SnGe₂Si₃N₈ (space group C2, No. 5) / HSE06@PBE / calculated band gap: 3.77 eV
HfSSe (space group P3m1, No. 156) / PBE0@PBE / calculated band gap: 2.04 eV
AlNbO₄ (space group P2₁, No. 4) / HSE06 / calculated band gap: 3.99 eV
Au3In2 (space group P-3m1), -1% biaxial strain in the (0001) plane / PBE / calculated band gap: 0.00 eV
AgRu (space group Pmmn, No. 59) / PBEsol / calculated band gap: 0.00 eV
GaNbO₄ (space group C2/m, No. 12) / HSE06@PBE / calculated band gap: 5.59 eV
rhombohedral Bi₂Se₃ (space group R3̄m, No. 166) / PBE0 / calculated band gap: 1.07 eV; vs experiment: band gap = 0.3 eV (rhombohedral, single crystal)
CuSn₃O₄ (space group P4mm, No. 99), +0.8% (001) biaxial strain / r2SCAN+rVV10 / calculated band gap: 0.00 eV
TaVO₅ (space group Cmcm, No. 63), under 2 GPa / PBE0 / calculated band gap: 3.24 eV
hexagonal Ni₂Si / AM05 / calculated band gap: 0.00 eV; vs experiment: Ni2Si (Pnma): band gap = 0 eV (metallic, no gap)
orthorhombic GeS (space group Pnma, No. 62) / B3LYP / calculated band gap: 2.54 eV; vs experiment: band gap = 1.69 eV (orthorhombic layered alpha-GeS, 0 K, optical absorption)
InAl₃O₆ (space group R32, No. 155) / HSE06@PBE / calculated band gap: 5.47 eV
Rb₄GeS₄ (space group P4̄3m, No. 215), (001) biaxial strain, ε_∥ = -4.5%, ε_⊥ = 0 / HSE06@PBE / calculated band gap: 3.72 eV
LiAuCl₂ (space group P3m1, No. 156) / PBE0 / calculated band gap: 2.89 eV
SnZnO2 (space group P3m1) / PBE (remark: doubtful: so small a gap may close between the k-points) / calculated band gap: 0.05 eV
Bi₂O₂Se (space group I4/mmm, No. 139), sheared by +3% between the [100] and [001] axes / LDA / calculated band gap: 0.32 eV